First-principles data

GGA-PBEsol run on PtNi2Cu (P3m1) finished: mean atomic volume = 12 Å³/atom
PET-OMAD-S (machine-learned potential) run on As1 C2 P1 V4 (#164), 2 + 2 superlattice finished: formation energy = -0.7 eV/atom
PET-OMat-S (machine-learned potential) run on Fe-Pd-Ni compound Fe2PdNi (#123) finished: formation energy = 0.0 eV/atom
PET-OMat-S (machine-learned potential) run on Mn6AgZnN2 (manganese silver zinc nitride) (#123) finished: formation energy = -0.2 eV/atom
HSE06@PBE run on Al3 As1 P1 Sb1 (#8) finished: calculated energy band gap = 1.5 eV
GGA-PBE run on GaBIn2P4 (P-4m2), 2 + 2 superlattice finished: calculated energy band gap = 0.4 eV
SevenNet-0 (machine-learned potential) run on WN (P63/mmc) finished: mean atomic volume = 10 Å³/atom [lab value: WN (P-6m2): volume 10.23 Å³/atom (diffraction)]
PBE+D3(BJ) run on ordered CsI0.5Br0.5 (#51), 2 + 2 superlattice finished: directionally averaged hole effective mass (harmonic mean) = 0.975 m₀